Computed values

Task: estimate the PBE+D3(BJ) result for zinc-blende GaAs (space group F-43m) (+3% biaxial strain in the (001) plane, other dimensions held) (remark: without LO-TO splitting).
Answer: maximum zone-center phonon frequency (no LO-TO splitting) 260 cm-1
Experimentally, unstrained GaAs (F-43m) has a highest zone-centre phonon of 269 cm⁻¹ (far-infrared ellipsometry).

Q: What does PET-OMat-S (machine-learned potential) give for HgCd$_3$S$_2$Se$_2$ (space group Pm) (remark: without LO-TO splitting)?
A: The maximum zone-center phonon frequency (no LO-TO splitting) is 255 cm-1.